DFT (PBEsol) predicts that rhombohedral W4Nb (R-3m) has a volume of 16.0 Å³/atom. PET-OMat-S (machine-learned potential) predicts that L12 TiPd3 (Pm-3m) has a lowest optical phonon at the zone centre (negative if imaginary) of 127.0 cm⁻¹. PET-OMAD-S (machine-learned potential) gives B1 lead sulfide (under biaxial strain of -1.5% in the (001) plane) a volume of 25.0 Å³/atom. As measured, unstrained PbS (Fm-3m) has a volume of 26.06 Å³/atom (250 K, diffraction). DFT (PBE) predicts that NbAl (I41/amd) has a density of states within about 0.2 eV of the Fermi level of 0.571 states/eV per atom and a mean Fermi velocity of 4.293 10⁵ m/s.